crystal  space group  case  method  remark  result  lab value
orthorhombic CuPtCoTi  Pmmm  P = 6 GPa  HSE12s  -  density of states within about 0.2 eV of the Fermi level 0.213 states/eV per atom; mean Fermi velocity 4.757 10⁵ m/s  -
monoclinic Ti3TaP4  C2  P = 16 GPa  GGA-PBEsol  -  density of states within about 0.2 eV of the Fermi level 0.845 states/eV per atom  -
triclinic MnLiPO5  P-1  -  evGW@r2SCAN  -  calculated smallest direct gap 3.828 eV  -
hexagonal CdTe  -  +2.4% shear deformation between [11-20] and [1-100]  DSH  -  calculated smallest direct gap 1.647 eV  CdTe (P63mc): band gap 1.47 eV (film, UV-Vis absorption)
Co5AlCu  I4mm  +1.6% biaxial strain in the (001) plane  GGA-PBEsol  -  strain normal to the (001) plane -2.612 %  -
monoclinic Zn4Cu4ScYSr2  C2/m  -  HSE  -  density of states within about 0.4 eV of the Fermi level 0.639 states/eV per atom  -
Mo8Cr  I4/mmm  +2% biaxial strain in the (001) plane  r²SCAN  -  calculated band gap 0.00 eV  -
cubic Pb2HfBaO6  F-43m  -  GAM  -  volume 15.5 Å³/atom  -
thortveitite-type Mg2As2O7  C2/m  +1% uniaxial deformation along [010]  GGA-PBEsol  -  electron effective mass 0.40 m_e  -
orthorhombic PbCsI3  Cmcm  +1.6% biaxial strain parallel to (001)  HSE  -  calculated smallest direct gap 3.113 eV; median energy of the optical transitions 5.475 eV  -
cubic Mn3Ga  Fm-3m  +3% biaxial strain in the (111) plane, other dimensions held  GGA-PBEsol  -  magnetic moment 0.01 μB/atom  Mn3Ga (cubic D0_3, Fm-3m): saturation moment per atom 0.133 μB (film, 300 K, on V-buffered MgO, possible atomic disorder)
trirutile Bi2MgO6  -  -  GGA-PBEsol  doubtful: the k-points may have missed a band edge, or a crossing of bands  calculated smallest direct gap 0.564 eV  band gap 1.66 eV (trirutile, powder, UV-Vis diffuse reflectance)
L12 Cu3Pd  -  -2% uniaxial deformation along [111]  r²SCAN  -  volume 12.3 Å³/atom  unstrained Cu3Pd (Pm-3m): volume 12.56 Å³/atom (diffraction)
triclinic GaHgBr4  P-1  +1.5% biaxial strain parallel to (001)  r2SCAN+D3(BJ)  -  calculated smallest direct gap 2.851 eV  -
orthorhombic ordered In0.5Al0.5P0.25As0.75  Cmm2  (001) biaxial strain, ε∥ = +3%, ε⊥ = 0  MACE-MPA-0 (machine-learned potential)  -  energy relative to the unstrained cell 19.58 meV/atom; mean in-plane stress, positive in tension 3.847 GPa  -
La3Hg2Sn4  C2/m  -  HSEsol+SOC  -  calculated band gap 0.00 eV  -